With G0W0@r2SCAN, we obtain for ordered Cs0.5Na0.5AcO2 (space group R3m) a minimum direct band gap E_g (G0W0 on r2SCAN) of 4.81 eV and an energy of the minimum direct gap above E_g in r²SCAN-based G₀W₀ of 0.31 eV.

With G0W0@r2SCAN, we obtain for ordered In0.5Ga0.5S (space group P21/m) (start: r²SCAN) a minimum direct band gap E_g (G0W0 on r2SCAN) of 2.54 eV and an energy of the minimum direct gap above E_g in r²SCAN-based G₀W₀ of 0.00 eV.

With G0W0@r2SCAN, we obtain for CsBa2LaO4 (space group Cmmm) a minimum direct band gap E_g (G0W0 on r2SCAN) of 3.96 eV and an energy of the minimum direct gap above E_g in r²SCAN-based G₀W₀ of 0.00 eV.

With G0W0@r2SCAN, we obtain for Ga2TeSe2 (space group Cc) a minimum direct band gap E_g (G0W0 on r2SCAN) of 2.33 eV and an energy of the minimum direct gap above E_g in r²SCAN-based G₀W₀ of 0.00 eV.

Calculations on CoRh(BO3)2 (space group R-3) with G0W0@r2SCAN yield a minimum direct band gap E_g (G0W0 on r2SCAN) of 2.43 eV and an energy of the minimum direct gap above E_g in r²SCAN-based G₀W₀ of 0.04 eV.

Calculations on ZnGeP2S6 (space group R3) with G0W0@r2SCAN yield a minimum direct band gap E_g (G0W0 on r2SCAN) of 3.38 eV and an energy of the minimum direct gap above E_g in r²SCAN-based G₀W₀ of 0.15 eV.

Calculations on Mg3TaON3 (space group Cm) (start: r²SCAN) with G0W0@r2SCAN yield a minimum direct band gap E_g (G0W0 on r2SCAN) of 2.29 eV and an energy of the minimum direct gap above E_g in r²SCAN-based G₀W₀ of 0.00 eV.

With G0W0@r2SCAN, we obtain for 1T-Sc2CCl2 a minimum direct band gap E_g (G0W0 on r2SCAN) of 2.24 eV and an energy of the minimum direct gap above E_g in r²SCAN-based G₀W₀ of 0.28 eV.

With G0W0@r2SCAN, we obtain for bowieite (rhodium sesquisulfide) a minimum direct band gap E_g (G0W0 on r2SCAN) of 1.01 eV and an energy of the minimum direct gap above E_g in r²SCAN-based G₀W₀ of 0.00 eV. In experiments on it, the band gap is 0.8 eV (orthorhombic, thermal gap).

With G0W0@r2SCAN, we obtain for HgCdSiTe4 (space group Pc) a minimum direct band gap E_g (G0W0 on r2SCAN) of 1.92 eV and an energy of the minimum direct gap above E_g in r²SCAN-based G₀W₀ of 0.00 eV.

Calculations on InAlSeS2 (space group Cmc21) with G0W0@r2SCAN yield a minimum direct band gap E_g (G0W0 on r2SCAN) of 3.03 eV and an energy of the minimum direct gap above E_g in r²SCAN-based G₀W₀ of 0.12 eV.

Calculations on KLaO2 (space group R-3m) with G0W0@r2SCAN yield a minimum direct band gap E_g (G0W0 on r2SCAN) of 5.85 eV and an energy of the minimum direct gap above E_g in r²SCAN-based G₀W₀ of 0.00 eV.

Calculations on Na4BaAs2 (space group R-3m) (start: r²SCAN) with G0W0@r2SCAN yield a minimum direct band gap E_g (G0W0 on r2SCAN) of 1.67 eV and an energy of the minimum direct gap above E_g in r²SCAN-based G₀W₀ of 0.03 eV.

With G0W0@r2SCAN, we obtain for Ba2WO3F4 (space group Cc) a minimum direct band gap E_g (G0W0 on r2SCAN) of 6.27 eV and an energy of the minimum direct gap above E_g in r²SCAN-based G₀W₀ of 0.00 eV.

With G0W0@r2SCAN, we obtain for SbB5O8F2 (space group Cmc21) a minimum direct band gap E_g (G0W0 on r2SCAN) of 7.77 eV and an energy of the minimum direct gap above E_g in r²SCAN-based G₀W₀ of 0.00 eV.

With G0W0@r2SCAN, we obtain for CsTlSb2O4 (space group C2) (start: r²SCAN) a minimum direct band gap E_g (G0W0 on r2SCAN) of 4.17 eV and an energy of the minimum direct gap above E_g in r²SCAN-based G₀W₀ of 0.43 eV.

With G0W0@r2SCAN, we obtain for weberite-type Ho3TaO7 (remark: 4f levels left out) a minimum direct band gap E_g (G0W0 on r2SCAN) of 5.96 eV and an energy of the minimum direct gap above E_g in r²SCAN-based G₀W₀ of 0.21 eV.

Calculations on CaBe2As2 (space group P-3m1) with G0W0@r2SCAN yield a minimum direct band gap E_g (G0W0 on r2SCAN) of 2.62 eV and an energy of the minimum direct gap above E_g in r²SCAN-based G₀W₀ of 0.91 eV.

Calculations on Ac3GaO6 (space group Cmc21) (start: r²SCAN) with G0W0@r2SCAN yield a minimum direct band gap E_g (G0W0 on r2SCAN) of 5.46 eV and an energy of the minimum direct gap above E_g in r²SCAN-based G₀W₀ of 0.10 eV.

Calculations on rubidium auride (space group Pm-3m) (start: r²SCAN) with G0W0@r2SCAN yield a minimum direct band gap E_g (G0W0 on r2SCAN) of 3.08 eV and an energy of the minimum direct gap above E_g in r²SCAN-based G₀W₀ of 1.54 eV.

Calculations on strontium dialuminate (space group C2/c) with G0W0@r2SCAN yield a minimum direct band gap E_g (G0W0 on r2SCAN) of 6.96 eV and an energy of the minimum direct gap above E_g in r²SCAN-based G₀W₀ of 0.00 eV. When SrAl4O7 (C2/c) is measured, the optical gap is 5.11 eV (powder, doped with 15% Dy3+, combustion synthesis, UV absorption).

Calculations on LiTaOF4 (space group P4/n) with G0W0@r2SCAN yield a minimum direct band gap E_g (G0W0 on r2SCAN) of 8.13 eV and an energy of the minimum direct gap above E_g in r²SCAN-based G₀W₀ of 0.00 eV.

Calculations on CrTiO5 (space group P4/n) (start: r²SCAN) with G0W0@r2SCAN yield a minimum direct band gap E_g (G0W0 on r2SCAN) of 3.19 eV and an energy of the minimum direct gap above E_g in r²SCAN-based G₀W₀ of 0.28 eV.

With G0W0@r2SCAN, we obtain for SrTiO3 (space group R3m) a minimum direct band gap E_g (G0W0 on r2SCAN) of 4.21 eV and an energy of the minimum direct gap above E_g in r²SCAN-based G₀W₀ of 0.45 eV. Experimentally, SrTiO3 (perovskite, Pm-3m) has a smallest direct gap of 3.75 eV (ellipsometry).

With G0W0@r2SCAN, we obtain for perovskite rubidium calcium hydride (start: r²SCAN) a minimum direct band gap E_g (G0W0 on r2SCAN) of 6.22 eV and an energy of the minimum direct gap above E_g in r²SCAN-based G₀W₀ of 0.00 eV.

Calculations on BaNbO3F (space group Cmc21) (start: r²SCAN) with G0W0@r2SCAN yield a minimum direct band gap E_g (G0W0 on r2SCAN) of 5.95 eV and an energy of the minimum direct gap above E_g in r²SCAN-based G₀W₀ of 0.62 eV.

Calculations on CdSb2Br2 (space group P-3m1) (start: r²SCAN) with G0W0@r2SCAN yield a minimum direct band gap E_g (G0W0 on r2SCAN) of 1.62 eV and an energy of the minimum direct gap above E_g in r²SCAN-based G₀W₀ of 0.00 eV.

Calculations on Ca3Sb5AsO18 (space group P321) with G0W0@r2SCAN yield a minimum direct band gap E_g (G0W0 on r2SCAN) of 4.23 eV and an energy of the minimum direct gap above E_g in r²SCAN-based G₀W₀ of 0.07 eV.

With G0W0@r2SCAN, we obtain for layered LiRhO2 a minimum direct band gap E_g (G0W0 on r2SCAN) of 3.16 eV and an energy of the minimum direct gap above E_g in r²SCAN-based G₀W₀ of 0.02 eV.